DFT results

CsKZn₂P₂ [C2/m]
functional: optPBE-vdW
calculated band gap: 0.6 eV

AgCu₅Zn₄(101) [P4/mmm], film thickness 5.7 Å
functional: DFT-PBEsol
surface formation energy: 1.6 J/m^2

beta-TaNO [P2₁/c], Y substitutional on Ta, substitution level 1/8
functional: DD-PBE0
calculated maximum gap around the Fermi energy: 2.486 eV
calculated energy gap between occupied and unoccupied states: 2.486 eV
measured: undoped TaNO (P21/c): band gap 2.37 eV (powder, optical)

AlB2-type MgB2 [P6/mmm], Cr substituting for Mg, 1 in 8
functional: r2SCAN+SOC
density of states N(E) averaged over approximately E_F ± 0.4 eV: 0.200 states/eV per atom
net spin magnetisation per cell: 2.829 μ_B
largest local spin magnetic moment μ_spin: 2.707 μ_B
maximum absolute site-resolved orbital moment m_orb: 0.010 μ_B

MnRuSe₂ [P-4m2], two-dimensional crystal, 1L
functional: r2SCAN+D3(BJ)
remark: doubtful
density of states N(E) averaged over approximately E_F ± 0.2 eV: 0.413 states/eV per atom
spin polarisation near the Fermi level: 14.44 %
largest local spin magnetic moment μ_spin: 3.400 μ_B

VWTaC₃(11-20) [P3m1], film thickness 7.6 Å
functional: HISS+SOC
remark: doubtful: it includes the strain energy of another functional's geometry
surface formation energy: 2.9 J/m^2

BaRh₂Zn(11-20) [R3m], film thickness 6.6 Å
functional: DFT-r2SCAN
surface formation energy: 1.2 J/m^2

MgTiPd [P4/nmm], neutral Pd-on-Ti antisite, 54-atom cell, from the pure elements
functional: DFT-HSE06
remark: doubtful: it includes the strain energy of another functional's geometry
formation energy E_f: 0.3 eV

Ca₂LaYAl₄Si₄ [C2/m]
functional: DFT-PBEsol
bulk modulus: 70 GPa

Ba₂MgAsSb, slab model of the (100) surface, thickness t ≈ 10 Å (ordered-cell indices), Sr substitution at the outermost Ba sites
functional: DFT-PBEsol
mean nearest-neighbour distance: 2.908 Å
thickness d from the bottommost to the topmost atom: 7.758 Å
distance from a substituted site to the nearest host atom in the film: 3.009 Å

SnSiO₄ [Cc]
functional: DFT-PBEsol
formation energy: -2.1 eV atom⁻¹

LiHg₁₁Se₆Te₆ [P1], pair in the far arrangement
functional: DFT-r2SCAN
remark: doubtful: the reference from which the result counts may be unsound
pair association energy (negative favors association): 0.427 eV

Ca₆NiAs₂(10-10) [P-62m], film thickness 6.8 Å
functional: DFT-PBEsol
electron work function: 2.7 eV

LaPd₆Bi [P4/mmm], neutral La monovacancy, 32-atom simulation cell, with respect to the elemental phases
functional: DFT-r2SCAN
formation energy E_f: 4.5 eV

Au₃Ag₇Al [P3], neutral Al-on-Au antisite defect, 33-atom simulation cell
functional: DFT-r2SCAN
density of states N(E) averaged over approximately E_F ± 0.4 eV: 0.284 states/eV per atom

stillwellite-type PbBPO₅, neutral interstitial H atom, 24-atom simulation cell, with respect to the elemental phases
functional: DFT-r2SCAN
formation energy E_f: 2.9 eV